rigid-ion Morse (force field) gives Mg₄GeSiO₈ in I4̄ (remark: without LO-TO splitting) a highest-frequency Γ mode without LO–TO splitting of 888 cm⁻¹.
Experimentally, Bi0.5Na0.5TiO3 (rhombohedral perovskite, R3c) has a band gap of 3.07 eV (powder, UV-vis absorption). r²SCAN+rVV10 predicts that sodium bismuth titanate (NaBiTi₂O₆) in R3 has a calculated band gap E_g of 3.1 eV.
rVV10 predicts that NbWS4 in P-6m2 has a B_0 of 57 GPa.
LDA predicts that NiPdGe in P6₃/mmc has a volume of 13 Å³/atom.
HSE06@PBE predicts that pyrite-type CdS₂ in Pa3̄ has a calculated lowest direct band-gap energy E_dir of 2.514 eV.
optB88-vdW gives ReMoSe₄ in P6̄m2 (at 1.5 gigapascals) a calculated band gap E_g of 0.0 eV.
When Mg2BaSb2 (P-3m1) is measured, the volume is 31.92 Å³/atom (diffraction). RPBE gives Mg₂BaSb₂ in P3̄m1 a volume of 34 Å³/atom.
optB86b-vdW predicts that tantalum carbide (TaC) in P6₃/mmc (remark: without LO-TO splitting) has a highest-frequency Γ mode without LO–TO splitting of 703 cm⁻¹.
PET-OMat-S (machine-learned potential) predicts that dhcp aluminum (+1% equibiaxial strain in (0001)) (remark: without LO-TO splitting) has a highest-frequency Γ mode without LO–TO splitting of 299 cm⁻¹.
PBEsol predicts that InAlNSb in Cm (-2% biaxial strain in the (010) plane) (remark: doubtful) has an average DOS within approximately ±0.2 eV of the Fermi level of 0.231 states/eV per atom and an energy difference ΔE with respect to the unstrained lattice of 4.362 meV atom⁻¹.
rigid-ion Morse (force field) predicts that TiSiO4 in P63mc (+0.5% biaxial strain in the (0001) plane) has a volume of 20 Å³/atom.
When unstrained RuSi0.5Ge0.5 (alloy, P213) is measured, the band gap is 0.2 eV (electrical transport). PBE predicts that Ru₂GeSi in P2₁ (+1.6% uniaxial deformation along [010]) (remark: doubtful: the gap is so narrow that the bands may be crossed or inverted) has a calculated lowest direct band-gap energy E_dir of 0.242 eV.
In experiments on HfTiO4 (orthorhombic alpha-PbO2 type, disordered, Pbcn), the formation enthalpy is -2034 kJ/mol, or -3.513 eV/atom (powder, 298 K, oxide-melt solution calorimetry with tabulated oxide enthalpies). AM05 predicts that hafnium titanate (HfTiO₄) in Pmmn (remark: doubtful: it includes the strain energy of another functional's geometry) has a ΔH_f of -3.3 eV/atom.
r2SCAN predicts that InAgAsCl in P3m1 (+2% biaxial strain parallel to (0001), zero out-of-plane strain) has a minimum optical phonon frequency ω_min at the Γ point (imaginary modes negative) of 23.79 cm⁻¹.
AM05 predicts that Mo₃Ni in P2/m has a calculated band gap E_g of 0.0 eV.
Measurements on HfSiO4 (amorphous) find a band gap of 6.0 eV. LDA gives hafnium silicate (HfSiO₄) in P3̄m1 a calculated band gap E_g of 3.8 eV.
PET-OMat-S (machine-learned potential) gives Cd₂Ge in Fm3̄m a ΔH_f of 0.1 eV/atom.
When unstrained MoTe2 (P63/mmc) is measured, the smallest direct gap is 1.06 eV (spectroscopic ellipsometry). r²SCAN+rVV10 gives 2H-molybdenum ditelluride (+1.2% uniaxial deformation along [11̄00]) a calculated lowest direct band-gap energy E_dir of 1.047 eV.
MS2 predicts that GaInCu₂O₄ in P3̄m1 (remark: doubtful: the gap is so narrow that the bands may be inverted) has a direction-averaged hole mass m_h (harmonic mean) of 3.135 m0.
PBE gives Hf₂N₂O in Cmc2₁ a volume of 20 Å³/atom.
WC gives CrTi₂N₃ in Immm an average DOS within approximately ±0.2 eV of the Fermi level of 0.368 states/eV per atom, a spin polarisation of the electronic states near the Fermi level of -20.88 % and a max. atomic spin moment m_s of 1.944 μ_B.
PBE+U gives Cu₃GdP₃ in P6₃/mmc a ΔH_f of -0.4 eV/atom.
PW91 predicts that Co₂Pd in P3̄m1 has a magnetic moment of 1.3 μ_B/atom.
PBE predicts that Ga₂In₂N₃As in Pm (+1.5% uniaxial deformation along [100]) has a cell length a of 5.952 Å, a cell parameter along the b axis of 3.561 Å, a lattice parameter c of 6.281 Å, a mass density of 6.063 g/cm³, an average nearest-neighbor distance of 2.086 Å and a shortest N–neighbor distance in the first coordination shell of 1.961 Å.
PBE predicts that Pt₆RhIr in P6̄m2 (-3.6% biaxial strain parallel to (0001), zero out-of-plane strain) has an average DOS within approximately ±0.2 eV of the Fermi level of 1.548 states/eV per atom.
PBE gives HfTaN₂ in P4/mmm (remark: doubtful) an average DOS within approximately ±0.2 eV of the Fermi level of 0.373 states/eV per atom.
PBEsol predicts that MoSi₂C₃ in P3m1 has a ΔH_f of 0.0 eV/atom.
PBE predicts that HfTi3O8 in Immm (-0.75% uniaxial strain along [010]) has a volume of 11 Å³/atom.
PBE0@PBE predicts that Ge₂N₂O in Cmc2₁ (+0.5% equibiaxial strain in (001)) has a calculated band gap E_g of 5.0 eV.
r²SCAN+SOC predicts that TiNbHf₂Si₄ in Pm (remark: doubtful: it includes the strain energy of another functional's geometry) has a ΔH_f of -0.8 eV/atom.
r2SCAN gives Sn₂Si₄CGe₅ in Cm (at 4 gigapascals) an average DOS within approximately ±0.4 eV of the Fermi level of 0.099 states/eV per atom.
When unstrained CdSnO3 (perovskite type, Pnma) is measured, the density is 7.615 g/cm³ (X-ray cell volume). LDA predicts that cadmium metastannate (CdSnO₃) in C2/m (+2% equibiaxial strain in (001)) has a cell length a of 14.20 Å, a cell parameter along the b axis of 3.325 Å, a lattice parameter c of 6.019 Å, a mass density of 6.771 g/cm³, an average nearest-neighbor distance of 2.045 Å and a shortest O–neighbor distance in the first coordination shell of 1.973 Å.